We ran LAK on cubic Mg₃ZnO₄ (space group Pm-3m, cubic) and found that its mean electron mass is 0.31 m_e.
When cubic strontium titanate (space group Pm-3m, cubic) is calculated with PBEsol, the calculated smallest direct gap is 2.167 eV. In the lab, it shows a smallest direct gap of 3.75 eV (perovskite, ellipsometry).
When SnSi3O8 (space group C2) is calculated with rigid-ion Morse (force field), the lowest optical phonon at the zone centre (negative if imaginary) is 87.46 cm⁻¹.
We ran r2SCAN on Mo (space group Im-3m) and found that its elastic constant C44 is 102.3 GPa, its Poisson's ratio (Hill average) is 0.304, its longitudinal speed of sound in a polycrystal is 6.559 km/s, its transverse speed of sound in a polycrystal is 3.482 km/s and its elastic Debye temperature is 462.6 K. Measurements on it find a C44 of 110 GPa (bcc, single crystal, 298 K), a Poisson's ratio of 0.293 (fiber), a longitudinal speed of sound of 6250 m/s (298 K), a transverse speed of sound of 3350 m/s (298 K) and a Debye temperature of 450 K (calorimetric, low-temperature limit).
We ran PBE+D3(BJ) on wurtzite CdTe (space group P63mc) and found that its calculated smallest direct gap is 0.758 eV. In the lab, CdTe (P63mc) shows a band gap of 1.47 eV (film, UV-Vis absorption).
When trigonal tin nitride (space group P31c, trigonal) is calculated with PET-MAD-S 1.6+D3(BJ) (machine-learned potential), the lowest optical phonon at the zone centre (negative if imaginary) is 65.51 cm⁻¹.
When orthorhombic GeSb₂STe₃ (space group Imm2, orthorhombic) is calculated with SevenNet-0 (machine-learned potential), the energy of formation is -0.03 eV/atom.
We ran PBEsol on trigonal CaCd₂As₂ (space group P-3m1, trigonal) (on the lattice of CaCd2Sb2) (remark: without LO-TO splitting) and found that its top optical phonon is 146 cm-1.
When orthorhombic MnPtTe₂ (space group Pmma, orthorhombic) (-1% uniaxial strain along [100]) is calculated with PBEsol, the calculated band gap is 0.00 eV.
We ran r2SCAN on monoclinic Mg₃Zn₂Cd₃Te₈ (space group Pm, monoclinic) and found that its mean distance from the Te site to its 4 nearest neighbours is 2.777 Å.
We ran SevenNet-l3i5 (machine-learned potential) on Tl3BiF6 (space group Fm-3m) and found that its lowest optical phonon at the zone centre (negative if imaginary) is -96.40 cm⁻¹.
We ran LDA on GaSiGe2 (space group P-1) and found that its volume is 17.1 Å³/atom.
We ran PBE on hexagonal CoIr (space group P6₃/mmc, hexagonal) (remark: not the ground state) and found that its volume is 12.9 Å³/atom.
When LiAgCSe3 (space group Cc) (at 1.5 GPa) is calculated with PBEsol, the lattice constant a is 10.70 Å, the lattice constant b is 6.277 Å, the lattice constant c is 7.688 Å, the density is 5.104 g/cm³, the mean distance to the nearest neighbour is 2.091 Å and the shortest distance from Li to its first shell of neighbours is 2.577 Å.
When trigonal HfSi₄C₅ (space group P3m1, trigonal) is calculated with HSE06@PBE, the calculated smallest direct gap is 1.889 eV.
When trigonal Na₂CoNiO₄ (space group P-3m1, trigonal) (+1.6% biaxial strain in the (0001) plane) is calculated with CHGNet 0.3.0 (machine-learned potential), the volume is 10.8 Å³/atom.
When orthorhombic hafnium titanate (space group P2₁2₁2, orthorhombic) is calculated with r²SCAN0, the calculated band gap is 5.47 eV. When HfTiO4 (orthorhombic, Pbcn) is measured, the optical gap is 3.42 eV (film, annealed, indirect allowed transition, XPS Hf:Ti 0.38:0.62, optical absorption).
When rhombohedral PbGeAs₂ (space group R3m, rhombohedral) is calculated with PBE+D3 (remark: doubtful: it includes the strain energy of another functional's geometry), the energy of formation is 0.12 eV/atom.
We ran PBEsol on a sheet of InGaSeTe (remark: doubtful) and found that its ionization energy is 4.89 eV.
When hexagonal WMoRu₆ (space group P-6m2, hexagonal) (+2% uniaxial strain along [0001], other dimensions held) is calculated with PBE, the mean distance to the nearest neighbour is 2.732 Å, the shortest distance from Mo to its first shell of neighbours is 2.732 Å and the longest distance from Mo to its first shell of neighbours is 2.749 Å.
We ran HSE06@PBE on trigonal In₂SeS (space group P3m1, trigonal) (at 1.5 GPa) and found that its calculated band gap is 1.21 eV.
We ran PBEsol on δ-tantalum nitride (space group Fm-3m, cubic) (remark: without LO-TO splitting) and found that its top optical phonon is 405 cm-1.
We ran LDA on trigonal B₄N₃Sb (space group P3m1, trigonal) and found that its density of states within about 0.2 eV of the Fermi level is 0.118 states/eV per atom.
We ran MACE-MPA-0 (machine-learned potential) on trigonal HgCdSeTe (space group P3m1, trigonal) and found that its elastic constant C44 is 11.17 GPa, its Poisson's ratio (Hill average) is 0.342, its longitudinal speed of sound in a polycrystal is 2.899 km/s, its transverse speed of sound in a polycrystal is 1.422 km/s and its elastic Debye temperature is 147.3 K.
When delafossite CuInO2 (space group R-3m) (+0.75% biaxial strain in the (0001) plane) is calculated with PBE, the energy relative to the unstrained cell is 0.853 meV/atom and the mean in-plane stress, positive in tension is 1.270 GPa.
When orthorhombic Pb₃HfNb₂O₉ (space group Cmmm, orthorhombic) (-1.2% biaxial strain in the (001) plane) is calculated with PBE, the volume is 13.7 Å³/atom.
When tetragonal lanthanum copper oxysulfide (space group P4/nmm, tetragonal) (+3% uniaxial strain along [110]) is calculated with PBEsol, the calculated band gap is 1.52 eV. When unstrained LaCuOS (ZrCuSiAs type, P4/nmm) is measured, the band gap is 3.1 eV (direct).
We ran SevenNet-l3i5+D3(BJ) (machine-learned potential) on Al3NP2 (space group P3m1) (-1.5% biaxial strain in the (0001) plane) (remark: without LO-TO splitting) and found that its top optical phonon is 622 cm-1.
We ran PBEsol+D3(BJ) on trigonal Sn₂SSe₂Te (space group P3m1, trigonal) (+2% biaxial strain in the (0001) plane, other dimensions held) and found that its density of states within about 0.2 eV of the Fermi level is 0.212 states/eV per atom.
When indium antimonide (+1% uniaxial strain along [110]) is calculated with PBE+D3, the energy relative to the unstrained cell is 0.564 meV/atom and the uniaxial stress, positive in tension is 0.519 GPa.
We ran rev-vdW-DF2 on monoclinic TaPtSe₂Te₂ (space group P2/m, monoclinic) and found that its energy of formation is -0.33 eV/atom.
We ran PBE on MnP-type nickel monosilicide (space group Pnma, orthorhombic) (remark: doubtful: it includes the strain energy of another functional's geometry) and found that its energy relative to the P213 structure is -99.91 meV/atom.